Computed values

| Crystal | Symmetry | Case | Functional | Remark | Result | experiment |
|---|---|---|---|---|---|---|
| rhombohedral Ba₂P | R3̄m | - | SevenNet-0 (machine-learned potential) | doubtful: it relaxed to a cell whose proportions differ from the given one's by over 8% | ΔHf -0.99 eV atom⁻¹ | - |
| triclinic Fe₄Pt₄Ni₃Pd | P1 | - | EAM (force field) | - | polycrystalline transverse sound velocity 1.856 km/s; θD from the mean sound velocity 269.3 K | - |
| orthorhombic Au₂In₂SnSb | Amm2 | - | GGA-PBEsol | - | mean atomic volume 24.3 Å^3/atom | - |
| rhombohedral GeSb₂Te₄ | R3m | 2D form, 1 layer | HSE06 | doubtful | ionization potential 5.41 eV | - |
| rhombohedral ordered AlAs₀.₂₅Sb₀.₇₅ | R3m | (112̄0)-oriented surface, 6.4 Å film | PBE+D3(BJ) | doubtful: it includes the strain energy of another functional's geometry | surface energy 0.78 J/m2 | - |
| tetragonal AuAg₉In₂ | P4/mmm | V_In[0] center, 24-atom cell | GGA-PBEsol | - | average nearest-neighbor outward relaxation at the defect site -0.043 Å; maximum host-atom displacement 0.075 Å | - |
| orthorhombic BP | Fmm2 | 2D form, 5 layers | rev-vdW-DF2 | - | mean distance to the closest neighbouring atom 1.855 Å; thickness between the outermost atoms 14.41 Å; mean spacing of neighbouring layers 3.600 Å | - |
| trigonal ordered Ge₀.₂₅Si₀.₇₅ | P3m1 | Liᵢ[0] center, 36-atom cell | GGA-PBE | - | calculated largest spacing between adjacent energy levels near the Fermi level 0.302 eV; calculated highest occupied to lowest unoccupied eigenvalue gap 0.000 eV | - |
| tetragonal ordered PbTe₀.₅Se₀.₅ | P4/mmm | - | GGA-PBE | - | calculated band gap Eg 0.24 eV | PbTe0.5Se0.5 (alloy, Fm-3m): band gap 0.3 eV (300 K, optical gap) |
| hexagonal MnB₂ | P6/mmm | - | LAK | - | density of states within about 0.4 eV of the Fermi energy 0.117 states/eV per atom; highest spin moment of any atom 3.014 Bohr magnetons | ordered moment 2.6 μB (powder, for Mn, neutron diffraction) |
| In4AlGaAs6 | Cm | (010) surface, 18.9 Å film | r²SCAN+D3(BJ)-ATM | - | calculated minimum direct energy gap 0.944 eV | - |
| rhombohedral Pb₃CdSe₂Te₂ | R3m | - | PET-OMat-S (machine-learned potential) | - | ΔHf -0.45 eV atom⁻¹ | - |
| WVS₄ | - | v_S[0] center (next to 2 V and 1 W) in a sheet, 36-atom cell, from the pure elements | GGA-PBEsol | - | defect formation energy 2.22 eV | - |
| trigonal TiS₂ | P3̄m1 | 2D form, 5 layers | GGA-PBE | - | calculated band gap Eg 0.00 eV | TiS2 (P-3m1): band gap 1.0 eV (film, 1 layer, ARPES) |
| hexagonal TaSi₂ | - | (112̄0)-oriented surface, 8.7 Å film | LDA | - | work function Φ 4.43 eV | TaSi2 (P6222): work function 4.71 eV (298 K) |
| trigonal Rb₂SnF₆ | P3̄m1 | (101̄0)-oriented surface, 16.1 Å film | GGA-PBE | - | mean distance to the closest neighbouring atom 2.215 Å; slab thickness d between the centres of the outermost atoms 14.07 Å; shortest interatomic contact 1.982 Å | - |
| tetragonal MnNiZn₂ | P4/mmm | - | GGA-PBE | - | magnetic moment per atom 0.68 μB per atom | - |
| monoclinic ordered Sc₀.₆Al₀.₄N | C2/m | - | optB88-vdW | - | effective mass of electrons 0.33 mₑ | - |
| rhombohedral NaNbO₃ | R3c | (112̄0)-oriented surface, 11.0 Å film | GGA-PBEsol | - | ionization potential 6.53 eV | - |
| orthorhombic PbTiO₃ | Cmm2 | N_O center (2-fold site), under +1% of biaxial strain in the (110) plane, 1 in 18 | PBE+U | - | calculated largest spacing between adjacent energy levels near the Fermi level 1.784 eV; calculated highest occupied to lowest unoccupied eigenvalue gap 0.318 eV | - |
| tetragonal Cu₁₀Hg₂Sb₄S₁₃ | I4̄2m | Ca_Cu center (site 1 of 3), 1 in 10 | PET-OMAD-S (machine-learned potential) | - | substitution energy -2.97 eV | - |
| monoclinic BiSb₃Te₆ | Cm | - | GGA-PBE | - | density of states within about 0.4 eV of the Fermi energy 0.099 states/eV per atom | - |
| hexagonal YMn₆Ge₆ | P6/mmm | - | GGA-PBE | - | ΔHf -0.33 eV atom⁻¹ | - |
| rhombohedral C | R3̄m | 2D form, 4 layers | rVV10 | - | work function Φ 4.32 eV | C (P63/mmc): work function 4.8 eV (film, 7 layers, Kelvin probe force microscopy in ultra-high vacuum) |